{"formula": "Ga4Se3S", "sg": "R3m", "xc": "PET-OMat-S+D3(BJ) (machine-learned potential)", "Hill shear modulus [GPa]": 18.76, "Young's modulus (Voigt–Reuss–Hill average) [GPa]": 46.96, "elastic constant C11 [GPa]": 96.47, "elastic constant C12 [GPa]": 26.90, "elastic constant C13 [GPa]": 9.97, "elastic constant C33 [GPa]": 35.89}
{"formula": "wurtzite MgO", "sg": "P63mc", "case": "+2.4% uniaxial strain along [0001]", "xc": "PBE+D3(BJ)", "remark": "without LO-TO splitting", "highest phonon wavenumber at q = 0 (without LO–TO splitting) [cm-1]": 530, "experiment": "unstrained MgO (rocksalt, Fm-3m): highest zone-centre phonon 396.5 cm⁻¹ (single crystal, 295 K, infrared reflectance)"}
{"formula": "C3Si", "sg": "P6_3mc", "xc": "GW (G₀W₀@PBE)", "calculated direct band gap [eV]": 4.508}
{"formula": "tetragonal BaTiO3", "sg": "P4mm", "case": "+1.6% uniaxial strain parallel to [001]", "xc": "DFT-PBE", "mean transverse strain ε_trans [%]": -0.332}
{"formula": "Ge2SSe3", "case": "atomically thin sheet, in the Sn2SSe3 lattice", "xc": "DFT-PBEsol", "remark": "doubtful", "valence band maximum below the vacuum level [eV]": 6.3}
{"formula": "Ga5As4Sb", "sg": "I-4m2", "case": "in the Ga5P4Sb lattice", "xc": "DFT-PBEsol", "mean nearest-neighbour distance [angstrom]": 2.400, "As-site bond length averaged over the 4 nearest neighbours [angstrom]": 2.388}
{"formula": "W3MoSi8", "sg": "P2/m", "case": "+2.4% uniaxial strain along [001], other dimensions held", "xc": "DFT-PBE", "density of states N(E) averaged over approximately E_F ± 0.4 eV [states/eV per atom]": 0.137}
{"formula": "AlN", "sg": "P6_3mc", "case": "in the NbN lattice", "xc": "DFT-r2SCAN", "remark": "without LO-TO splitting", "highest phonon wavenumber at q = 0 (without LO–TO splitting) [cm-1]": 706, "experiment": "AlN (F-43m): highest zone-centre phonon 646 cm⁻¹ (film, infrared spectroscopic ellipsometry)"}
{"formula": "AuAg9In2", "sg": "Cmmm", "xc": "PET-OMAD-S (machine-learned potential)", "K_0 [GPa]": 107}
{"formula": "half-Heusler DyPtBi", "case": "(001) plane strained biaxially by +3.6%, remaining dimensions unchanged", "xc": "DFT-PBEsol", "mean nearest-neighbour distance [angstrom]": 2.955, "smallest first-neighbour distance of dysprosium [angstrom]": 2.955, "d_max from Dy to its first coordination shell [angstrom]": 2.955}
{"formula": "Co3Ni2Si10", "sg": "C2/m", "xc": "DFT (LDA)", "length of lattice vector a [angstrom]": 12.43, "b [angstrom]": 3.748, "cell parameter along the c axis [angstrom]": 9.194, "density ρ [g cm⁻³]": 5.125, "mean nearest-neighbour distance [angstrom]": 2.277, "interaxial angle β in the conventional cell [degrees]": 119.5}
{"formula": "VSnSe4", "case": "atomically thin sheet, uniaxially strained in-plane by +0.5%, normal to a shortest lattice vector", "xc": "DFT-PBEsol", "remark": "doubtful", "net magnetization [μB per atom]": 0.1}
{"formula": "geikielite (MgTiO3)", "sg": "R-3", "xc": "SevenNet-0 (machine-learned potential)", "structural energy difference relative to the C2/m form [meV/atom]": -49.81}
{"formula": "Hg5S4Se", "sg": "Immm", "xc": "DFT (LDA)", "lowest ω_opt(Γ) (< 0 if imaginary) [cm-1]": -86.64}
{"formula": "Bi2ScSbTe6", "case": "atomically thin sheet", "xc": "HSE03", "remark": "doubtful", "valence band maximum below the vacuum level [eV]": 5.2}
{"formula": "La2HfGeO7", "sg": "Cm", "case": "5 GPa", "xc": "HSE06@PBE", "calculated direct band gap [eV]": 4.527}